Calculated properties

YHfTaO6 [C2/c] | DFT-HSE06 | calculated bandgap: 4.75 eV
TiO [P-62m] | r²SCAN+rVV10 | calculated bandgap: 0.00 eV
Zr5Ti9S28 [C2/m] | r²SCAN+rVV10 | calculated bandgap: 0.49 eV
K2NiP2 [Cmcm] | DFT-HSE06 | calculated bandgap: 1.85 eV
NaLaSb2 [P4/nmm] | r²SCAN+rVV10 | calculated bandgap: 0.00 eV
Si4O5(PO4)2 [P-1] | DFT-r2SCAN | calculated bandgap: 6.26 eV
PbLa2Se4 [I-42d] | DD-r²SCANH with spin-orbit coupling | calculated bandgap: 2.32 eV [measured: PbLa2Se4 (I-43d): band gap = 1.26 eV (p-type)]
gamma-MgH2 [Pbcn] | DFT-r2SCAN | calculated bandgap: 4.28 eV
KCoTiO4 [P2_1/m] | DFT-HSE06 | calculated bandgap: 3.81 eV
Zn2PtTe2I4 [P-3m1] | DFT-HSE06 | calculated bandgap: 0.89 eV
HfO(ClO2)2 [C222] | GW (G₀W₀@r²SCAN) | calculated bandgap: 5.82 eV
CaLa2O3Te [C2/m] | DD-r²SCANH with spin-orbit coupling | calculated bandgap: 3.47 eV
LiBiS2 [I4_1/amd] | DFT-HSE06 | calculated bandgap: 1.10 eV
cubic BaZrO3 | DFT-HSE06 | calculated bandgap: 4.69 eV [measured: band gap = 5.0 eV (perovskite, powder, optical spectroscopy)]
Cs2TeSe2 [Immm] | DFT-HSE06 | calculated bandgap: 1.18 eV
Rb2(NO2)Br [Amm2] | r²SCAN+rVV10 | calculated bandgap: 2.99 eV